DFT results

* MnSb2O6 (P-31m): HSE06 net magnetization 0.56 Bohr magnetons per atom [lab value: saturation moment per atom = 0.5444 μB (powder, in a saturating field, 2.4 K, pulsed-field magnetisation up to 25 T)]